Calculations on YSbO3 (space group R3m) (at 1.5 GPa) with SG4 yield a volume of 17.0 Å³ per atom.
Calculations on AuMnO$_{2}$ (gold manganese oxide) (space group C2/m, no. 12) with DFT-HSE06 (remark: not the ground state) yield a largest spin moment on one atom of 3.546 μB.
With PET-OMAD-S (machine-learned potential), we obtain for ordered In$_{0.2}$Ga$_{0.8}$Sb (space group R3m, no. 160) (at 3 GPa) (remark: without LO-TO splitting) a highest zone-center phonon of 229 cm⁻¹.
With HISS, we obtain for BN (space group F-43m) (+3.6% uniaxial strain along [001], other dimensions held) a theoretical smallest direct gap of 11.31 eV, an energy relative to the unstrained cell of 19.95 meV/atom and a uniaxial stress, positive in tension of 30.48 GPa. Experimentally, BN (hexagonal (h-BN), P63/mmc) has a smallest direct gap of 6.45 eV (film, doped, 300 K, photocurrent excitation spectroscopy).
With DFT-PBEsol, we obtain for Ga3BN2P2 (space group P-4m2) a theoretical band gap of 0.19 eV.
Calculations on ordered Zr$_{2}$Si$_{0.5}$Ge$_{0.5}$ (space group Imma, no. 74) with DFT-PBEsol (remark: without LO-TO splitting) yield a highest zone-center phonon of 329 cm⁻¹.
Calculations on zinc-blende Si$_{0.5}$Ge$_{0.5}$ with DFT-r2SCAN yield a theoretical smallest direct gap of 2.139 eV.
Calculations on HfS (hafnium sulfide) (space group P6$_{3}$/mmc, no. 194) (on the lattice of TiS) with AM05+SOC yield a density of states within about 0.2 eV of the Fermi level of 0.320 states/eV per atom and a mean Fermi velocity of 4.574 10⁵ m/s.